First-principles data

DFT (r2SCAN) gives hexagonal Rb2LiSb (rubidium lithium antimonide) (space group P63/mmc) a volume of 38.2 Å³/atom.
DFT (r2SCAN) predicts that cubic intermetallic LuZrZn2 (space group Fm-3m) has a volume of 19.4 Å³/atom.
isotropic Eliashberg theory in r2SCAN predicts that trigonal intermetallic RhBe3 (space group P-3m1) has a superconducting temperature by isotropic Eliashberg theory of 2.2 K.
r2SCAN+rVV10 predicts that orthorhombic Cl2 O2 W1 (space group Pmc21) has an energy of formation of -1.80 eV/atom. As measured, Cl2 O2 W1 (phase not stated) has a formation enthalpy of -780 kJ/mol, or -1.62 eV/atom (298 K).
r2SCAN+rVV10 gives monoclinic Na1 P2 Sb1 Se6 (space group P21/c) a density of 4.48 g/cm³, an energy above competing phases of -24 meV/atom and a cohesive energy of 3.13 eV/atom.
r2SCAN, quasi-harmonic to first order gives SrS3 (space group P-421m) a mean linear thermal expansion at 300 K by r2SCAN of 23.4 10⁻⁶/K and a mean Grüneisen parameter at 300 K by r2SCAN of 1.73.
PBEsol, harmonic gives tetragonal LuIr2BeB (lutetium iridium beryllium boride) (space group I4mm) (element: Ir) a root-mean-square displacement of Ir along one axis at 298 K by PBEsol of 0.055 Å.
r2SCAN+rVV10 gives monoclinic C2 Mg1 N2 Se2 (space group C2/m) an energy of formation of -0.17 eV/atom.
r2SCAN+rVV10 predicts that triclinic S3 Se1 Ta1 (space group P-1) has a net moment of 0.00 μB/atom.
r2SCAN, of the electrons alone, at long wavelengths gives tetragonal NaBiSe2 (sodium bismuth selenide) (space group I41/amd) a birefringence of 1.875 and a refractive index of 4.471.
r2SCAN+rVV10 predicts that In3S4 (space group Fd-3m) has a net moment of 0.00 μB/atom.
hybrid DFT (HSE06) gives cubic As1 Br3 Ca3 (space group Pm-3m) a calculated least direct gap of 2.49 eV.
DFT (r2SCAN) gives Zn2SnGeN4 (space group Pmn21) a volume of 12.3 Å³/atom.
the Bethe-Salpeter equation (on r2SCAN's bands) gives NH3F (space group R-3m) a binding energy of the lowest singlet exciton by the Bethe-Salpeter equation of 1.858 eV, a height of the first bright exciton above the lowest singlet of 12 meV, a total oscillator strength of the first bright exciton of 2.46 per nm³ and a height of the lowest singlet exciton above the lowest triplet of 226.8 meV.
DFT (r2SCAN) gives Cu2Ge (space group P4/nmm) an energy of formation of 0.08 eV/atom.
DFT (r2SCAN) gives monoclinic Ca2ZnWO6 (calcium zinc tungsten oxide) (space group P21/c) an electronic permittivity by r2SCAN of 4.51.
DFT (r2SCAN) gives rhombohedral NaSrZn2H2 (sodium strontium zinc hydride) (space group R3m) a density of 3.64 g/cm³, an energy above competing phases of 143 meV/atom, a cohesive energy of 1.99 eV/atom and a states at Fermi level of 0.24 per eV per atom.
DFT (r2SCAN) predicts that rhombohedral B2 Ba1 H8 Na1 (space group R-3m) has a plasma energy in r2SCAN of 2.87 eV, a resistivity at 300 K of a square wire 8 nm wide in r2SCAN of 107.6 μΩ cm, a phonon-limited resistivity at 77 K by Ziman's formula in r2SCAN of 22.51 μΩ cm, a rise of the phonon-limited resistivity with temperature at 300 K in r2SCAN of 0.38 % per K, a Drude lifetime of the electrons at 300 K in r2SCAN of 4.9 fs and a ratio of the highest to the lowest resistivity by direction in r2SCAN of 5.06.
anisotropic Eliashberg theory in r2SCAN gives tetragonal BaOs2P2 (barium osmium phosphide) (space group I4/mmm) a superconducting temperature by anisotropic Eliashberg theory in r2SCAN of 0.0 K.
DFT (r2SCAN) gives ScZr2NbC4 (space group I4/mmm) an energy of formation of -0.85 eV/atom.
r2SCAN+D4 predicts that monoclinic P2 S3 (space group C2) (remark: without LO-TO splitting) has a top optical phonon of 509 cm-1.
DFT (r2SCAN) predicts that NaGeTe (space group P4/nmm) has a share of sunlight that a flat surface absorbs of 49 %, a plasmonic quality −ε1/ε2 at 555 nm of 0.00, a reflectance at 555 nm of 52 %, a transmittance of daylight through a film 10 nm thick of 26 % and a contrast of the reflectance between polarisations at 555 nm of 21 points.
hybrid DFT (HSE06) predicts that rhombohedral Bi2 Cl1 La1 O4 (space group R-3m) has a calculated least direct gap of 4.14 eV. When Bi2 Cl1 La1 O4 (P21/c) is measured, the band gap is 2.79 eV (powder, optical absorption edge).
DFT (r2SCAN) gives Na3LuF6 (space group Ia-3) (remark: without LO-TO splitting) a top optical phonon of 484 cm-1.
DFT (r2SCAN) predicts that rhombohedral B2 Hg3 O6 (space group R-3c) has a mean electron mass of 1.24 m_e.
Boltzmann equation in PET-MAD, on a structure that the potential relaxed and DFT didn't predicts that cubic Sc2WN4 (scandium tungsten nitride) (space group Fd-3m) (temperature: 300, grain: 50) has a share of the lattice thermal conductivity that is tunnelling between modes at 300 K by the Boltzmann equation in a learned potential of 2 %, a share of the heat-carrying phonons' scattering that is by four-phonon collisions at 300 K by the Boltzmann equation in a learned potential of 2 %, a free path beyond which half of the heat is carried at 300 K by the Boltzmann equation in a learned potential of 146.0 nm and a mean lattice thermal conductivity in grains of 50 nm at 300 K by the Boltzmann equation in a learned potential of 8 W/(m K).
DFT (r2SCAN) predicts that tetragonal Nb1 O5 P1 (space group P4/n) has a calculated Kane energy of the transition across the least direct gap of 0.06 eV.
DFT (r2SCAN) predicts that tetragonal intermetallic CaMg2Ga2 (space group I4/mmm) has a density of 3.37 g/cm³, an energy above competing phases of -2 meV/atom, a cohesive energy of 2.60 eV/atom and a states at Fermi level of 0.47 per eV per atom.
hybrid DFT (HSE06) predicts that NdInS2 (space group Fd-3m) (remark: 4f levels left out) has a calculated least direct gap of 1.83 eV.
r2SCAN+rVV10 gives orthorhombic CsCuCl2 (cesium copper chloride) (space group Cmcm) a net moment of 0.00 μB/atom.
DFT (r2SCAN) predicts that rhombohedral La4Ti3O12 (lanthanum titanium oxide) (space group R-3) has an energy of formation of -3.65 eV/atom.
rev-vdW-DF2 gives rhombohedral Y2OsBr2 (yttrium osmium bromide) (space group R3m) (treated as non-magnetic) a density of 6.47 g/cm³ and a states at Fermi level of 0.393 per eV per atom.